Calculated properties

Task: estimate the GGA-PBE result for ScHf₃ (P6₃/mmc, no. 194) (+1.6% uniaxial strain along [0001]).
Answer: density of electronic states g(E) within roughly 0.2 eV on either side of the Fermi level 0.762 states/eV per atom, E(ε) − E(0) 2.756 meV per atom and uniaxial stress (tension positive) 2.315 GPa

Q: What does GGA-PBE give for Au₂AlBC₂ (P6̄m2, no. 187)?
A: The calculated band gap is 0.00 eV.

Task: estimate the GGA-PBEsol result for Al₄HfNbC₅ (R3m, no. 160).
Answer: formation energy from the elements -0.35 eV atom⁻¹

Q: What does GGA-PBE give for GeHf3O8 (C2/m)?
A: The average distance from the Hf site to its 6 nearest neighbors is 2.090 Å.

Q: What does GGA-PBE give for Rb2Pb2H5Br (P4/mmm)?
A: The formation energy from the elements is -0.16 eV atom⁻¹.

Q: What does GGA-PBEsol give for SnGeSi2O8 (P2/m) (-0.75% biaxial strain in the (001) plane)?
A: The maximum first-shell bond length around germanium is 1.923 Å and the out-of-plane strain ε⊥ for the (001) orientation is 0.832 %.

Q: What does rev-vdW-DF2 give for CdI2-type FeCl₂ (started as C2/m)?
A: The net spin moment is 1.33 μB per atom.
In the lab, FeCl2 (R-3m) shows a saturation moment per atom of 1.467 μB (single crystal, in a saturating field, 4.2 K, saturation magnetisation above the metamagnetic transition).

Q: What does GGA-PBEsol give for Sn7Si (Cm)?
A: The density of electronic states g(E) within roughly 0.2 eV on either side of the Fermi level is 0.077 states/eV per atom.

Q: What does rev-vdW-DF2 give for Ge2SbBiTe5 (P3m1)?
A: The orientationally averaged effective hole mass (harmonic average) is 0.060 mₑ.

Q: What does PBE+D3(BJ) give for cubic LaAlO₃ (Pm3̄m, no. 221) (+0.5% biaxial strain in the (001) plane) (remark: doubtful)?
A: The orientationally averaged effective hole mass (harmonic average) is 0.912 mₑ.

Task: estimate the vdW-DF-cx result for CoPt₃GeSi₃ (Pm, no. 6).
Answer: formation energy from the elements -0.60 eV atom⁻¹

Q: What does r2SCAN+rVV10 give for HfSnS₂Se₂ (P3m1, no. 156) (+1.5% biaxial strain in the (0001) plane)?
A: The E(ε) − E(0) is 5.040 meV per atom and the avg. in-plane stress (+ = tension) is 2.236 GPa.